With PBEsol, we obtain for AuNi3Sn4 [C2/m, #12] a calculated band gap of 0.0 eV.
Calculations on ordered Zr0.25Ti0.75Si0.75Ge0.25 [Pm, #6] ((001) biaxial strain, ε = -1.2%) with r²SCAN+rVV10 yield a density of states N(E) averaged over approximately EF ± 0.2 eV of 0.277 states/eV per atom.
With TPSS, we obtain for high quartz (silicon(IV) oxide) an electron effective mass m* of 0.54 mₑ. Experiment gives SiO2 (amorphous) an electron mass of 0.5 m_e (film, tunnelling effective mass, thermally grown thin oxide, Fowler-Nordheim tunnelling).
With LDA, we obtain for wurtzite gallium(III) antimonide ([1-100], [11-20] shear strain component = +3.38%) a lowest q = 0 optical phonon frequency ν_opt (minus sign if imaginary) of 36.62 cm-1.
Calculations on Ni2PdSn [F-43m, #216] (constrained to the Ni2CuSn lattice) with revPBE yield a net magnetic moment μ of 0.0 μB/atom.
Calculations on Ba2SrTi3O9 [Cmmm, #65] (ε_[100] = +0.8%, uniaxial) with PBEsol yield a volume per atom of 12 Å³ per atom.
With PW91, we obtain for a two-dimensional (2D) nanosheet of VS2 (vanadium(IV) sulfide) a spin polarisation in the vicinity of the Fermi level of 0.91 %.
Calculations on wurtzite gallium monoarsenide [P6_3mc, #186] with GFN1-xTB (tight binding) yield a volume per atom of 24 Å³ per atom. As measured, GaAs (F-43m) has a volume of 22.59 Å³/atom (diffraction).